DFT results

* rhombohedral MnRu4Ga3 (space group R-3m): optB86b-vdW (remark: not the ground state) computed VBM–CBM gap 0.0 eV
* orthorhombic Ba4SeSH4 (space group Cmmm): DFT-PBEsol computed VBM–CBM gap 2.1 eV
* La6Al2O (space group Fm-3m), +1.5% uniaxial strain along [110]: hybrid DFT (HSE06) computed VBM–CBM gap 0.0 eV
* trigonal Ti2WC2Si (space group P3m1): DFT (r2SCAN) computed VBM–CBM gap 0.0 eV
* tetragonal CdZn2STe2 (space group I-4m2), +1.5% axial strain in the [001] direction: hybrid DFT (HSE06) computed VBM–CBM gap 1.6 eV
* Sc6WO12 (space group R-3), +3.6% shear strain between [1-100] and [0001]: hybrid DFT (HSE06) computed VBM–CBM gap 4.7 eV
* tetragonal TiSnO4 (space group I-4m2), biaxial ε∥ = +4.5%, (001) plane: mBEEF computed VBM–CBM gap 2.6 eV
* TaPtAl (space group F-43m): HISS computed VBM–CBM gap 1.6 eV
* InGaSSe (space group P3m1), +1.5% biaxial strain in the (0001) plane, other dimensions held: HSE06+D3(BJ) computed VBM–CBM gap 1.2 eV
* orthorhombic B2S3 (space group Cmc21), +0.5% axial strain in the [100] direction: HSE12s computed VBM–CBM gap 3.2 eV [experiment: unstrained B2S3 (phase not stated): band gap = 3.7 eV]
* tetragonal Al2Si (space group P4/nmm): HSE12s computed VBM–CBM gap 0.0 eV
* cubic Sc3Ge (space group Pm-3m): hybrid DFT (HSE06) computed VBM–CBM gap 0.0 eV
* rhombohedral IrF3 (space group R-3c): hybrid DFT (HSE06) computed VBM–CBM gap 3.2 eV
* tetragonal ordered Mg0.2Zn0.8S0.2Se0.8 (space group I-4m2), +2% axial strain in the [001] direction: vdW-DF3-opt2 computed VBM–CBM gap 1.4 eV
* B3 MgTe, -1.2% axial strain in the [110] direction: LC-ωPBE computed VBM–CBM gap 7.8 eV [experiment: unstrained MgTe (F-43m): band gap = 3.6 eV]
* monoclinic Pt5Au (space group P2/m): hybrid DFT (HSE06) computed VBM–CBM gap 0.0 eV